DFT results

| formula | space group | system | expt. | theory | remark | result |
|---|---|---|---|---|---|---|
| Li2HgSnS2Te2 | Ama2, No. 40 | - | - | GGA-PBEsol | - | volume per atom 27.2 Å³/atom |
| α-cobalt | P63/mmc, No. 194 | - | volume = 11.07 Å³/atom (diffraction) | GGA-PBEsol | - | volume per atom 10.3 Å³/atom |
| WTi2Ge3 | Amm2 | - | - | LDA | doubtful: it includes the strain energy of another functional's geometry | formation enthalpy -0.26 eV per atom |
| iron(II) sulfide | P63/mmc, No. 194 | - | FeS (P-62c): volume = 15.10 Å³/atom (diffraction) | r2SCAN+rVV10 | doubtful: a missing or small moment may come from starting with too little spin, or none | volume per atom 12.1 Å³/atom |
| CuTeBiSe | R3m, No. 160 | - | - | RPA@r2SCAN | - | formation enthalpy -0.08 eV per atom |
| Mg2CdAs2O8 | P-1, No. 2 | on the lattice of Mg2CuAs2O8 | - | AM05 | doubtful | electron band mass 0.38 m_e |
| titanium dioxide(B) | - | - | TiO2 (P42/mnm): volume = 10.39 Å³/atom (diffraction) | CHGNet 0.3.0 (machine-learned potential) | - | volume per atom 12.2 Å³/atom |
| ordered Ta0.5Nb0.5Pd3 | P-6m2, No. 187 | +2% biaxial strain in the (11-20) plane, other dimensions held | - | HSE | - | theoretical band gap 0.00 eV |
| LaRuAl | C2/m, No. 12 | - | - | GGA-PBEsol | - | frequency of the lowest Γ-point optical mode (negative values denote imaginary frequencies) 87.61 cm^-1 |
| Bi2TeO6 | Cmce, No. 64 | -1% uniaxial strain along [010] | - | r²SCAN | - | volume per atom 13.3 Å³/atom |
| Ti3AlN2 | P63/mmc | - | - | HSEsol | - | volume per atom 11.4 Å³/atom |
| Cd3Hg5Se4Te4 | R3m | - | - | Stillinger-Weber (force field) | - | frequency of the lowest Γ-point optical mode (negative values denote imaginary frequencies) 17.11 cm^-1 |
| Fe14CoPb | Cmmm, No. 65 | - | - | optPBE-vdW | - | theoretical band gap 0.00 eV |
| CaGa2Bi2 | P63/mmc | - | - | MACE-MPA-0 (machine-learned potential) | - | C44 17.67 GPa; Poisson's ratio (Hill) 0.299; polycrystalline longitudinal elastic wave velocity vl 3.020 km s⁻¹; polycrystalline shear wave velocity 1.616 km s⁻¹; Debye temperature from elastic wave velocities 171.7 K |
| PbGe3Se2Te2 | Fmm2, No. 42 | - | - | r²SCAN | - | electron band mass 0.23 m_e |
| Rb2K2AuBr2Cl | P2/m | +3.6% biaxial strain in the (001) plane | - | LDA | - | volume per atom 33.7 Å³/atom |
| C14H14N4O4 | P-1 | - | - | r2SCAN+D3(BJ) | - | theoretical lowest direct bandgap 1.953 eV |
| Mo3Pd2 | I4/mmm, No. 139 | - | - | r²SCAN | - | formation enthalpy 0.07 eV per atom |
| Sc2STe2 | R-3m, No. 166 | +1.6% biaxial strain in the (0001) plane, other dimensions held | - | r2SCAN+rVV10 | - | energy relative to the unstrained structure 4.298 meV/atom; average of the two in-plane principal stresses (tension taken as positive) 1.720 GPa |
| Mn2GeSe4 | I-42m | -0.8% uniaxial strain along [001] | - | GGA-PBEsol | - | uniaxial stress (+ tensile, − compressive) -0.164 GPa |
| Na3NbO8 | I-42m, No. 121 | - | - | GGA-PBEsol | - | volume per atom 12.4 Å³/atom |
| ordered MgMnS1.5Se0.5 | Cm, No. 8 | +3% uniaxial strain along [001] | - | MS2 | - | net magnetic moment μ 0.00 Bohr magnetons per atom |
| ordered TiS0.2Se1.8 | P3m1, No. 156 | on the lattice of Hf5SSe9 | - | HLE17 | - | theoretical lowest direct bandgap 0.192 eV |
| C6H6Se6 | P21/c, No. 14 | on the lattice of C6H6S6 | - | r2SCAN+D3(BJ) | doubtful | electron band mass 1.24 m_e |